Simulation summary

We ran DFT-PBEsol on a (110) thin film of YScN2 (film thickness ~10 Å, {100}-oriented with respect to the parent cubic axes, Al in place of the outermost Y) and found that its calculated Eg is 0.38 eV.
We ran DFT-PBE on α-cristobalite silicon dioxide (001) [P43212] (thickness t = 5.3 Å) and found that its calculated Eg is 3.35 eV. Measurements on bulk SiO2 (amorphous, fused silica) find a band gap of 9.0 eV (298 K).
We ran DFT (r2SCAN) on Al4GeO8 [C2/m] and found that its calculated Eg is 4.77 eV.
When Cs2TeBr5Cl [I4mm] is calculated with DFT (r2SCAN), the calculated Eg is 2.20 eV.
We ran HSEsol on NaBeAs (11-20) [P63/mmc] (thickness t = 7.6 Å) and found that its calculated Eg is 2.29 eV.
We ran DFT-PBEsol on InGaAlAs3 (010) [Imm2] (thickness t = 4.1 Å) and found that its calculated Eg is 1.36 eV.
We ran DFT-PBEsol on a (100)-oriented surface of gallium orthophosphate (GaPO4) [I-4] (thickness t = 4.9 Å) and found that its calculated Eg is 3.03 eV. Measurements on bulk GaPO4 (P3121) find a band gap of 7.1 eV.
When a 2D slab of HfSSe [P3m1] (3 monolayers) is calculated with HSE06@PBE, the calculated Eg is 1.42 eV.
When In2AlSb3 (11-20) [P3m1] (thickness t = 4.5 Å) is calculated with HSE06@PBE, the calculated Eg is 1.67 eV.
We ran DFT-PBE on the (10-10) surface of Pd2Si [P-62m] (17.0 Å film) and found that its calculated Eg is 0.00 eV. Experimentally, bulk Pd2Si (P-62m) has a band gap of 0 eV (a metal, no gap).
We ran hybrid DFT (HSE06) on ordered Cs0.5Rb0.5Au [P4/mmm] and found that its calculated Eg is 0.50 eV.
We ran r2SCAN+D3(BJ) on a 2D slab of LuOBiS2 [P4/nmm] (2 monolayers) and found that its calculated Eg is 0.77 eV.
When tetradymite-type Bi2Te2Se is calculated with r2SCAN+D3(BJ), the calculated Eg is 0.52 eV. When it is measured, the band gap is 0.26 eV (tetradymite, rhombohedral, powder, 300 K, diffuse reflectance FT-IR).
We ran PBE0@PBE on a 2D slab of Sn3S4Se2 [C2/m] (1L) and found that its calculated Eg is 2.36 eV.
We ran hybrid DFT (HSE06) on CoAsS [P213] and found that its calculated Eg is 1.68 eV. Experiment gives CoAsS (cobaltite, Pca21) a band gap of 0.5 eV.
We ran DFT (LDA) on the (010) surface of FeB-type HfSi [Pnma] (7.6 Å film) and found that its calculated Eg is 0.00 eV.